First-principles data

Q: What does vdW-DF-C09 give for Ge substituting for Ga (site 4 of 7) in AlGa7Se5S3 (P3m1, #156) (1/21 substitution) (remark: doubtful: it includes the strain energy of another functional's geometry)?
A: The substitution energy is 1.70 eV.

Q: What does DFT-r2SCAN give for GaCdZnNO2 (P21, #4)?
A: The volume is 13.0 Å³/atom.

Q: What does HISS give for neutral Ni on the Si site (site 2 of 2) in Ni2CoRuSi8 (I4/mmm, #139) (supercell of 24 atoms)?
A: The density of states within about 0.4 eV of the Fermi level is 0.260 states/eV per atom.

Task: estimate the SevenNet-0 (machine-learned potential) result for Mo3Nb2Ta (P4/mmm, #123).
Answer: formation energy -0.25 eV/atom

Q: What does DFT-r2SCAN give for CaNi2SiAs (I4mm)?
A: The volume is 15.6 Å³/atom.

Task: estimate the DFT-r2SCAN result for Cd2Mg2TeSe3 (C2, #5).
Answer: formation energy -1.03 eV/atom

Q: What does mBEEF give for the (010) face of HgCd2S2Se (Imm2, #44) (film 4.2 angstroms in thickness)?
A: The ionization energy is 5.91 eV.

Q: What does DFT-HSE06 give for the (010) face of BiSn2AgNi3 (Cm, #8) (film 6.3 angstroms in thickness)?
A: The work function is 4.39 eV.

Task: estimate the DFT-r2SCAN result for Hf3C (P6322, #182).
Answer: formation energy -0.52 eV/atom

Task: estimate the DFT-HSE06 result for Li substituting for Pd in AuPdTi6 (Pm-3, #200) (1/4 substitution).
Answer: density of states within about 0.4 eV of the Fermi level 0.785 states/eV per atom

Q: What does vdW-DF-cx give for the (110) surface of CdZnS2 (I-42d) (7.9 Å film)?
A: The calculated band gap is 2.20 eV.

Q: What does DFT-HSE06 give for IrRhPt4Al8 (P2/m)?
A: The density of states within about 0.4 eV of the Fermi level is 0.117 states/eV per atom and the energy of mixing from RhPt2Al4 and IrPt2Al4 in the R-3m structure is 0.255 meV/atom.

Q: What does DFT-r2SCAN give for the (100) surface of Ti5In2Sn (I4/mmm) (4.1 Å film)?
A: The calculated band gap is 0.00 eV.

Task: estimate the DFT-HSE06 result for Co substituting for Pt (site 2 of 2) in Pt3Si (Pnma, #62) (1/24 substitution).
Answer: density of states within about 0.4 eV of the Fermi level 0.226 states/eV per atom, spin polarisation near the Fermi level -1.62 %, net spin moment of the cell 1.899 μB and largest spin moment on one atom 1.971 μB

Q: What does r2SCAN+D3(BJ) give for the (110) surface of PtPdTe4 (C2/m) (4.0 Å film) (remark: doubtful: it includes the strain energy of another functional's geometry)?
A: The surface energy is 0.68 J/m2.

Q: What does r2SCAN+rVV10 give for the (010) face of Cu7Ni3 (C2/m, #12) (film 5.3 angstroms in thickness)?
A: The density of states within about 0.2 eV of the Fermi level is 1.012 states/eV per atom.

Task: estimate the optB88-vdW result for Ge substituting for Ga in TaRuRhGa (I-4m2) (1 in 8).
Answer: density of states within about 0.4 eV of the Fermi level 0.334 states/eV per atom

Task: estimate the DFT (LDA) result for a neutral missing Y atom in In4Y3 (R-3, #148) (28-site supercell, μ_Y at the Y-rich limit) (remark: doubtful: it includes the strain energy of another functional's geometry).
Answer: formation energy 1.93 eV

Task: estimate the MS0 result for a neutral missing Pt atom in Pd2PtRu3Si3 (Pm, #6) (36-atom host supercell, chemical potentials taken from the elemental phases) (remark: doubtful: it includes the strain energy of another functional's geometry).
Answer: formation energy 2.02 eV

Q: What does DFT (LDA) give for Mo2N (Pmmn)?
A: The density of states within about 0.4 eV of the Fermi level is 0.425 states/eV per atom.

Q: What does DFT-PBEsol give for the (11-20) surface of ZnAlSbTe (R3m) (6.5 Å film)?
A: The ionization energy is 5.07 eV.

Q: What does DFT-r2SCAN give for Ge substituting for P in Al4PAs3 (P-4m2, #115) (1/4 substitution)?
A: The lattice constant a is 3.977 Å, the lattice constant c is 11.38 Å, the mean distance from the doped site to its 4 nearest neighbours is 2.470 Å and the change in volume per atom is 1.032 %.

Task: estimate the DFT-PBEsol result for TiSiC2 (P-4m2).
Answer: shear modulus (Hill average) 57.05 GPa, Young's modulus (Hill average) 155.6 GPa, elastic constant C11 358.5 GPa and elastic constant C12 68.22 GPa

As measured, undoped LiO (P63/mmc) has an optical gap of 3.0 eV (powder, 295 K, UV/Vis diffuse reflectance).
Q: What does DFT-HSE06 give for Mg substituting for Li (site 2 of 2) in hexagonal lithium peroxide (P63/mmc, #194) (1/16 substitution) (remark: doubtful)?
A: The calculated widest gap near the Fermi level is 1.810 eV.

Experimentally, VCuK2Se4 (Fddd) has a volume of 27.39 Å³/atom (293 K, diffraction).
Task: estimate the DFT-PBEsol result for VCuK2Se4 (Fddd, #70).
Answer: volume 26.4 Å³/atom

Task: estimate the DFT-r2SCAN result for the (10-11) face of mu-Ni7Nb6 (film 4.1 angstroms in thickness).
Answer: surface energy 2.70 J/m2

Q: What does DFT-PBEsol give for a neutral missing In atom (site 1 of 5) in GaIn7Sb8 (Pmm2, #25) (32-atom host supercell, chemical potentials taken from the elemental phases) (remark: doubtful)?
A: The formation energy is 2.15 eV.

Task: estimate the DFT-r2SCAN result for Pb substituting for Ga in GaCo7 (Fm-3m, #225) (1/4 substitution).
Answer: substitution energy 2.72 eV

Q: What does vdW-DF give for Ti substituting for Cr in Cr2YO6 (P-31m, #162) (1/6 substitution) (remark: doubtful: it includes the strain energy of another functional's geometry)?
A: The substitution energy is -3.27 eV.

Q: What does DFT-HSE06 give for Zn5Mg3S8 (P3m1, #156)?
A: The calculated widest gap near the Fermi level is 3.519 eV and the calculated gap between filled and empty levels is 3.519 eV.

Q: What does HSE06+D3 give for a freestanding sheet of astatine (At) (Cmce, #64) (1 ML)?
A: The mean distance to the nearest neighbour is 2.936 Å, the height between the outermost atoms is 0.000 Å, the lattice constant a is 4.734 Å and the lattice constant b is 10.10 Å.

Task: estimate the r2SCAN+rVV10 result for Zn3NiZr (P21/m, #11).
Answer: volume 14.7 Å³/atom